Simulation summary

r²SCAN predicts that B8N3P4As (Pmm2) has a calculated max. energy gap near EF of 0.778 eV and a calculated ε(lowest unoccupied) − ε(highest occupied) of 0.778 eV.
LDA predicts that a Cu substitutional on Ir (Cu_{Ir}) (site 1 of 2) in Ta-Ir compound TaIr (Pmma) (1 in 12) has an average DOS within approximately ±0.4 eV of the Fermi level of 0.772 states/eV per atom.
PET-OMAD-S+D3(BJ) (machine-learned potential) predicts that the indium gallium aluminum antimonide In2GaAl2Sb5 (I-4m2) has a C44 of 32.04 GPa, a Poisson's ratio (Voigt–Reuss–Hill average) of 0.296, a Vickers hardness HV from an empirical formula of 3.600 GPa, a polycrystalline longitudinal elastic wave velocity vl of 3.934 km s⁻¹, a transverse elastic wave velocity in the polycrystal of 2.116 km s⁻¹ and a Debye temperature (elastic) of 226.4 K.
PBEsol+DMFT gives a 2D sheet of NbS2H (R3m) (1 layer) a calculated E_gap of 2.48 eV.
r²SCAN gives Pd4Sr2PSb3 (P-4m2) an average DOS within approximately ±0.4 eV of the Fermi level of 0.463 states/eV per atom.
PET-MAD-S 1.6 (machine-learned potential) gives the Pd-Au-Sn-Bi compound PdAuSnBi (P3m1) a V/N of 23.0 Å3/atom.
r²SCAN gives wurtzite-stannite SnHgAg2Se4 an a-axis lattice constant of 8.464 Å, a b-axis lattice constant of 7.503 Å and a unit-cell edge length c of 7.102 Å. In experiments on it, a = 8.461, b = 7.34, c = 6.99 Å (diffraction, on the paper's own axes).
r2SCAN+D3(BJ)-ATM gives the neutral N interstitial (N_{i}) in Ba-Au-Zn-In compound BaAuZnIn (R3m) (32-atom cell) an average DOS within approximately ±0.4 eV of the Fermi level of 0.511 states/eV per atom.